First-principles data

formula; symmetry; system; method; result; experimental value
orthorhombic Lu3TaO7; C222_1, #20; -; Boltzmann equation in r2SCAN; "coherence fraction κC/(κP + κC) at 300 K from r2SCAN BTE calculations 29.54 %; anisotropy factor κ_lat(max)/κ_lat(min) at T = 300 K from the BTE with the r2SCAN meta-GGA 1.46; smallest principal value of the lattice thermal conductivity tensor at 300 K from the Boltzmann transport equation with r²SCAN 1.81 W m⁻¹ K⁻¹; r2SCAN BTE mode-averaged phonon linewidth normalized by frequency at 300 K 4.33 %; orientation-averaged phonon thermal conductivity at 300 K from r²SCAN Boltzmann transport calculations 2.15 W m⁻¹ K⁻¹"; -
rhombohedral ordered Sn0.75Ge0.25S; R3, #146; -; r2SCANh; "calculated smallest direct band-gap energy Eg,dir 2.09 eV; calculated band gap with SOC 2.07 eV; mass density 4.58 g/cm^3; energy relative to competing phases 26 meV per atom"; Sn0.75Ge0.25S (Pnma): smallest direct gap 1.31 eV (nanostructure, diffuse reflectance), band gap 1.27 eV (nanostructure, diffuse reflectance)
orthorhombic LuMgHf2N4; Imma, #74; -; DFT (r2SCAN); "reflectance difference between polarizations at 633 nm 5 points; imaginary part of the interband dielectric function averaged over 800–2500 nm 1.1; mean absorption cross section per unit volume of a small sphere in water at wavelengths from 700 to 1350 nm 35.5 μm² per μm³; mean absorption cross section per unit volume of a small sphere in water at wavelengths from 400 to 700 nm 4.8 μm² per μm³"; -
BeSiN2; P-4m2; temperature: 300; hybrid DFT (HSE06); "phonon thermal conductivity in the direction of highest conductivity at 300 K from HSE06 Boltzmann transport calculations 335.15 W m⁻¹ K⁻¹; average isotopically pure lattice thermal conductivity at 300 K (BTE, HSE06) 307.71 W m⁻¹ K⁻¹; 4ph share of the total scattering rate of heat-carrying phonons at 300 K (HSE06 phonon BTE) 2.0 %; Λ at κ_cum/κL = 0.5 (HSE06 phonon BTE, 300 K) 166.7 nm; lattice thermal conductivity along the a axis at 300 K from the Boltzmann transport equation with HSE06 335.15 W m⁻¹ K⁻¹; bb component of the lattice thermal conductivity tensor at 300 K (BTE with HSE06 force constants) 335.15 W m⁻¹ K⁻¹"; -
Co4Be2GeSi; P4/mmm; -; DFT (r2SCAN); magnetic moment per atom 0.00 μB per atom; -
cubic MnCo2Ni; Fm-3m, #225; -; G0W0 from PBEsol; "G0W0/PBEsol hot-electron lifetime at 2 eV 3.0 fs; electron inelastic mean free path at 2 eV (G0W0 on top of PBEsol) 0.8 nm; electron inelastic mean free path at 5 eV (G0W0 on top of PBEsol) 1.1 nm; inelastic lifetime τ of 2 eV holes from PBEsol-based G0W0 1.9 fs; inelastic mean free path λh for holes at 2 eV from one-shot GW with a PBEsol starting point 0.4 nm; λ_maj/λ_min for 2 eV electrons (G0W0/PBEsol) 23.3"; -
ZrAt2; P63/mmc; temperature: 600, bands: hse06, carriers: electrons, doping: 19; perturbation theory (r2SCAN); optical dielectric constant (AMSET input) 12.5; -
rhombohedral Sm6OsO12; R-3, #148; -; DFT (r2SCAN); "mass density 7.72 g/cm^3; energy relative to competing phases -3 meV per atom"; -
Au2InGaTe4; I222; temperature: 300; r2SCAN+rVV10; "lattice thermal conductivity along the most conductive direction at 300 K (BTE, r2SCAN) 1.51 W m⁻¹ K⁻¹; r2SCAN-BTE orientationally averaged lattice thermal conductivity at 300 K in the isotopically pure limit 1.21 W m⁻¹ K⁻¹; four-phonon scattering rate of heat-carrying phonons normalized to their total rate at 300 K (Boltzmann equation, r2SCAN functional) 18.5 %; MFP below which phonons contribute 50% of κ_lat at 300 K (r²SCAN, BTE) 46.6 nm; phononic thermal conductivity κph parallel to the crystallographic a axis at 300 K from the BTE at the r2SCAN level 1.51 W m⁻¹ K⁻¹; κL along b at 300 K (r2SCAN, phonon BTE) 0.60 W m⁻¹ K⁻¹"; -
monoclinic Hf3SnO8; P2, #3; -; DFT (r2SCAN); "rigidity modulus 82 GPa; elastic modulus 216 GPa"; -
trigonal Ca2Mg2AlON3; P3m1, #156; temperature: 300, grain: 20; DFT (r2SCAN); "lattice thermal conductivity along the most conductive direction at 300 K (BTE, r2SCAN) 14.65 W m⁻¹ K⁻¹; r2SCAN-BTE orientationally averaged lattice thermal conductivity at 300 K in the isotopically pure limit 12.41 W m⁻¹ K⁻¹; four-phonon scattering rate of heat-carrying phonons normalized to their total rate at 300 K (Boltzmann equation, r2SCAN functional) 6.3 %; MFP below which phonons contribute 50% of κ_lat at 300 K (r²SCAN, BTE) 21.5 nm; phononic thermal conductivity κph parallel to the crystallographic a axis at 300 K from the BTE at the r2SCAN level 14.65 W m⁻¹ K⁻¹; κL along b at 300 K (r2SCAN, phonon BTE) 14.65 W m⁻¹ K⁻¹"; -
SrPb4Se5; P4/mmm; -; r2SCAN+rVV10; volume per atom 29.2 Å³ per atom; -